Simulation summary

Ba2ZnSb2 (Ibam) by PBE -> E_f -0.9 eV/atom
YNbO4 (P2/c) by PBEsol, at 300 K with vibrations -> PBEsol volume at 300 K including vibrational effects 12.15 A^3/atom; vs experimental value: YNbO4 (C2/c): volume 12.36 Å³/atom (diffraction)
Mn5O8(OH)2 (Cm) by PBE+U -> magnetic moment per atom 1.0 μB per atom
K2Sr(O2)2 (Ibam) by r²SCAN -> atomic volume 17 A^3/atom
Cs4PtCO3 (Cm) by HSE06 -> calculated bandgap energy 3.0 eV
KBF2(OH)2 (Cc) by r²SCAN+rVV10 -> calculated minimum direct band gap 6.56 eV
LiTaWO6 (C2/m) by r²SCAN -> ρ_calc 7.47 g cm⁻³, signed distance to the hull of all other phases (positive above) 34 meV atom⁻¹, atomization energy per atom 6.48 eV/atom
Li2ZrSiO5 (P-1) by r²SCAN -> calculated bandgap energy 5.1 eV
LaPtP (P6_3/mmc), spin polarisation off by r²SCAN -> ρ_calc 9.52 g cm⁻³, atomization energy per atom 5.88 eV/atom, DOS at the Fermi level 0.295 per eV per atom
NaMnFeF6 (P42nm) by r²SCAN+U -> maximum local magnetic moment 4.22 Bohr magnetons, μ0M 0.00 T, energy gain of the FM state over the most stable alternative spin configuration -70.1 meV per magnetic atom; vs experimental value: NaMnFeF6 (P321): ordered moment 4.7 μB (for Mn, 2 K, neutron powder diffraction)
MnPt (Pm-3m) by r²SCAN -> atomic volume 15 A^3/atom; vs experimental value: MnPt (P4/mmm): volume 13.79 Å³/atom (diffraction)
MnAs2S4 (Ibam) by r²SCAN+rVV10 -> magnetic moment per atom 0.0 μB per atom
Ba5Bi2O9(O2) (Amm2) by r²SCAN -> atomic volume 17 A^3/atom
KMg2Cd2P3 (R-3m) by r²SCAN+rVV10 -> E_f -0.5 eV/atom
SrCdSe2 (Pnma), spin polarisation off by r²SCAN+rVV10 -> E_f -1.5 eV/atom
FrRa2SbBr2 (P-3m1) by r²SCAN+rVV10 -> atomic volume 40 A^3/atom
Zr2TiRu3Sb3 (I-4m2) by r²SCAN -> E_f -0.6 eV/atom
TaMoNi6 (Pmm2) by r²SCAN -> atomic volume 12 A^3/atom
K2O2 (P6_3/mmc) by PBE -> E_f -1.0 eV/atom; vs experimental value: K2O2 (Cmce): formation enthalpy -494.1 kJ/mol (298.15 K)
LiMn2Ir4Ga (R-3m) by r²SCAN -> magnetic moment per atom 0.0 μB per atom
NaCaCl3 (Imm2) by r²SCAN+rVV10 -> ρ_calc 2.14 g cm⁻³, atomization energy per atom 3.97 eV/atom
SbAsClF7 (P-1) by r²SCAN+D4 -> ρ_calc 3.54 g cm⁻³
ordered FeSe0.5S1.5 (Pmn2_1) by HSE06 -> calculated bandgap energy 2.0 eV
LaGdFe2O6 (Pmn21) by r²SCAN+U (remark: the magnetic order is undecided) -> magnetic moment per atom 0.0 μB per atom